Calculated properties

GLLB-SC run on dry ice (CO2), under 4 GPa finished: calculated E_gap = 11.38 eV
HSE run on orthorhombic Be2Hg2STe3 in Pmm2, No. 25, -3% equibiaxial strain in (001), other strain components zero finished: calculated E_gap = 1.01 eV
HSE run on orthorhombic GdMoN3 in Cmcm, No. 63 finished: calculated E_gap = 1.53 eV
HSE12 run on trigonal Al3PSb2 in P3m1, No. 156 finished: calculated E_gap = 1.20 eV
HSE run on triclinic In2AlGaSe4 in P1, No. 1, -1.6% (001) biaxial strain finished: calculated E_gap = 0.48 eV
HSE run on tetragonal MgHgC4N4S4 in I-4, No. 82 finished: calculated E_gap = 3.64 eV
HSE run on tetragonal LaNiPdAs2 in I-4m2, No. 119, +1.5% (110) biaxial strain finished: calculated E_gap = 0.00 eV
HSE run on monoclinic Y2InCu3O6 in C2/m, No. 12 finished: calculated E_gap = 3.25 eV
HSE run on tetragonal Ca2OTe in I-42d, No. 122 finished: calculated E_gap = 3.15 eV
HSE run on tetragonal LaCoIrGe2 in I-4m2, No. 119 finished: calculated E_gap = 0.00 eV
DD-r2SCANH run on ilmenite-type SnTiO3 in R-3, No. 148 finished: calculated E_gap = 2.44 eV [experimental value: band gap = 1.82 eV (powder, diffuse reflectance)]
r2SCANh run on hexagonal NdHI2 in P6_3/mmc, No. 194, strained +0.75% in shear between [11-20] and [0001] (remark: doubtful: the run may have ended in a false, metastable or unconverged electronic or spin state) finished: calculated E_gap = 2.09 eV
GGA-PBEsol run on Ti6In2CN in Fm-3m finished: calculated E_gap = 0.00 eV
evGW@r2SCAN run on tetragonal Ba3Sc2Cu2O5S2 in I4/mmm, No. 139 finished: calculated E_gap = 3.18 eV [experimental value: band gap = 3.27 eV (powder, diffuse reflectance)]
r2SCAN+D3(BJ) run on monoclinic Sr2Ca4Te3Se3 in C2/m, No. 12 finished: calculated E_gap = 2.16 eV
HISS run on trigonal YAgSeS in P3m1, No. 156, superlattice period 1 + 1 finished: calculated E_gap = 3.23 eV